At the PBEsol level, ScInO3 (R3c, rhombohedral) (+2% equibiaxial strain in (0001)) shows a lattice constant a of 5.509 Å, a lattice constant c of 14.12 Å, a density of 5.577 g/cm³, a mean distance to the nearest neighbour of 2.093 Å, a shortest distance from O to its first shell of neighbours of 2.079 Å and a longest distance from O to its first shell of neighbours of 2.287 Å. At the PBEsol level, orthorhombic CaCl2 (Pnnm, orthorhombic) shows a shear modulus (Hill average) of 12.41 GPa, a Young's modulus (Hill average) of 31.21 GPa, a Poisson's ratio (Hill average) of 0.258, a longitudinal speed of sound in a polycrystal of 4.114 km/s and a transverse speed of sound in a polycrystal of 2.350 km/s. According to PBE, LaI3 (P63/m, hexagonal) has a density of 5.221 g/cm³, a mean distance to the nearest neighbour of 3.298 Å, a lattice constant a of 9.089 Å, a lattice constant c of 4.620 Å and a mean distance from the I site to its 11 nearest neighbours of 3.828 Å. Measurements on LaI3 (Cmcm) find a density of 5.63 g/cm³. According to PET-OMat-S (machine-learned potential), Pd2Ni2GeSi3 (Pm, monoclinic) has an energy of formation of -0.42 eV/atom. At the LDA level, Mn2AgAl (P4/mmm, tetragonal) (AFM, alternating (100) planes) shows a density of 7.694 g/cm³ and a mean distance to the nearest neighbour of 2.586 Å. At the r2SCAN+D3(BJ) level, TaWS2Se2 (P3m1, trigonal) (+2.4% equibiaxial strain in (0001)) shows a density of states within about 0.2 eV of the Fermi level of 0.413 states/eV per atom, an energy relative to the unstrained cell of 17.66 meV/atom and a mean in-plane stress, positive in tension of 5.736 GPa. According to LAK, Sc3Fe2AlO9 (Cmmm, orthorhombic) has a density of states within about 0.4 eV of the Fermi level of 0.324 states/eV per atom, a spin polarisation near the Fermi level of -34.71 % and a largest spin moment on one atom of 3.499 μB. According to rSCAN, Hf2SSe2Te (P3m1, trigonal) (lattice fixed to that of Mo2SSe2Te) has a density of states within about 0.2 eV of the Fermi level of 0.557 states/eV per atom. According to PBEsol, SrBeTiPb2 (P4/nmm, tetragonal) (+0.75% equibiaxial strain in (001)) (remark: doubtful) has a net moment of 0.28 μB/atom. According to PBEsol, β-Si3N4 (P63/m, hexagonal) (initial symmetry P63/m) (remark: without LO-TO splitting) has a top optical phonon of 1040 cm-1. As measured, it has a highest zone-centre phonon of 1045 cm⁻¹ (beta, ceramic, 300 K, micro-Raman). According to PBEsol, Rb3NbS4 (I-42m) has a volume of 40.0 Å³/atom. At the PBE+D3(BJ) level, CdGeO2Br2 (Pmm2, orthorhombic) shows a volume of 19.1 Å³/atom.